Simulation summary

wurtzite lithium chloride
functional: PBE+D3
volume: 20.0 Å³ per atom
experiment: LiCl (Fm-3m): volume 17.00 Å³/atom (diffraction)

ordered Zr0.5Ti0.5Si (P2_1/m), +1% biaxial strain in the (100) plane
functional: PBEsol
density of states within about 0.2 eV of the Fermi level: 0.290 states/eV per atom
energy relative to the unstrained cell: 3.055 meV/atom
mean in-plane stress, positive in tension: 3.044 GPa

Zn3PbSSe2Te (Pm)
functional: PBE
formation energy: -0.52 eV per atom

CrBSnO5 (P3121)
functional: r2SCAN
net magnetic moment: 0.12 μB per atom

Co2PdSi6 (Immm)
functional: RPBE
calculated band gap: 0.00 eV

TiTaSi4 (P2_1/m), P21/m order with 67% unlike pairs
functional: LDA
density of states within about 0.4 eV of the Fermi level: 0.402 states/eV per atom

WMo (R-3m)
functional: LDA
formation energy: 0.40 eV per atom

MgMnBi (F-43m)
functional: PW91
density of states within about 0.2 eV of the Fermi level: 0.881 states/eV per atom
mean Fermi velocity: 2.449 10⁵ m/s
spin polarisation near the Fermi level: -78.53 %
largest spin moment on one atom: 3.595 μB